According to revTPSS, MoAs [P63/mmc] has a DOS near EF (about ±0.4 eV) of 0.517 states/eV per atom. According to r2SCAN meta-GGA, InGa2P3 [I-4m2] (-2.4% uniaxial strain along [100]) (remark: doubtful) has a me* of 0.13 m_e. According to r2SCAN meta-GGA, rhodochrosite (MnCO3) [R-3c] (+2% biaxial strain in the (10-10) plane) has an atomic volume of 10.5 Å³ per atom. Experimentally, unstrained MnCO3 (R-3c) has a volume of 10.28 Å³/atom (diffraction). According to DFT-LDA, B1 YBi has a DOS near EF (about ±0.2 eV) of 0.152 states/eV per atom and an average vF of 7.575 10⁵ m/s. According to PBE+D3(BJ), NiIrCl6 [C2] has a lattice parameter along the a axis of 5.966 Å, a lattice parameter b of 10.34 Å, a c of 5.925 Å, a ρ of 4.462 g/cm3, a ⟨dNN⟩ of 2.333 Å and a β (conventional cell) of 109.2 deg. At the DFT (PBEsol) level, BaSrTi2O6 [Fm-3m] (remark: doubtful) shows a hole effective mass (harmonic mean over directions) of 1.133 m_e. At the DFT (PBE) level, Al2BiSb [P-4m2] shows an atomic volume of 31.7 Å³ per atom. According to DFT (PBE), Sn2CSi [P3m1] (+2.4% uniaxial strain along [0001]) has a lattice parameter along the a axis of 3.890 Å, a c of 6.758 Å, a ρ of 5.204 g/cm3, a ⟨dNN⟩ of 2.342 Å, a distance from silicon to the closest atom in its first coordination shell of 2.529 Å and a longest Si–X distance (X = first-shell neighbor) of 2.680 Å.